First-principles data

kesterite-type copper zinc tin sulphide, uniaxially strained by -3% along [001] by DFT-r2SCAN => lattice constant a 5.478 Å, lattice constant c 10.50 Å, density 4.633 g/cm³, mean distance to the nearest neighbour 2.318 Å, shortest distance from Cu to its first shell of neighbours 2.295 Å, longest distance from Cu to its first shell of neighbours 2.298 Å; vs experiment: unstrained Cu2ZnSnS4 (I-4): a = 5.425, c = 10.867 Å (powder X-ray diffraction); unstrained Cu2ZnSnS4 (tetragonal, I-4): density = 4.49 g/cm³ (directly measured density)
Ga3PAsSb in Imm2 by PET-OMat-S (machine-learned potential) => elastic Debye temperature 303.8 K
rhombohedral IrAuSe$_{2}$ in R$\bar{3}$m by PET-OMAD-S (machine-learned potential) (remark: without LO-TO splitting) => highest zone-center phonon frequency 282 cm-1
orthorhombic Al$_{5}$N$_{2}$P$_{3}$ in Imm2 by r²SCAN+D4 (remark: doubtful: it includes the strain energy of another functional's geometry) => formation energy -0.92 eV/atom
tetragonal CdLiPTe$_{4}$ in I$\bar{4}$ by mBJ => calculated band gap 1.10 eV
hexagonal AgNa$_{3}$Te in P6$_{3}$/m by DFT-PBEsol => volume 28.8 Å³/atom
defect zinc blende Si$_{3}$P$_{4}$ by DFT (LDA) => volume 17.9 Å³/atom
orthorhombic Cu$_{5}$Au$_{2}$Ag in Cmmm by SCAN (remark: doubtful: it includes the strain energy of another functional's geometry) => formation energy -0.05 eV/atom
monoclinic BiMg$_{2}$Sr$_{4}$AsSb$_{2}$ in Pm, at the lattice parameters of Ba$_{4}$Mg$_{2}$BiAsSb$_{2}$ by DFT-PBEsol => calculated smallest direct gap 0.766 eV
tetragonal NiIr$_{3}$Si$_{2}$ in P$\bar{4}$m2 by DFT (LDA) => formation energy -0.49 eV/atom
hexagonal Zn$_{4}$PdHf in P6/mmm by DFT-r2SCAN => volume 15.2 Å³/atom
rhombohedral Al$_{2}$GaBAs$_{4}$ in R3m by r²SCAN+SOC => volume 20.6 Å³/atom
MgAgSb in P63mc by PET-OMAD-S (machine-learned potential) => shear modulus (Hill average) 7.16 GPa, Young's modulus (Hill average) 20.71 GPa, elastic constant C11 87.12 GPa, elastic constant C12 85.84 GPa, elastic constant C13 37.22 GPa, elastic constant C33 96.90 GPa; vs experiment: MgAgSb (I-4c2): Young's modulus = 55 GPa (polycrystal, nanostructure, indentation)
SrPb5Te6 in C2/m by AM05 => calculated smallest direct gap 1.053 eV
orthorhombic MgCaSeS in Amm2, uniaxially strained by -2.4% along [010] by r²SCANh => calculated band gap 3.77 eV
tetragonal NiRu$_{3}$Si$_{2}$ in P$\bar{4}$m2 by DFT-r2SCAN => density 8.257 g/cm³, mean distance to the nearest neighbour 2.384 Å, lattice constant a 3.882 Å, lattice constant c 5.580 Å, mean distance from the Ru site to its 4 nearest neighbours 2.397 Å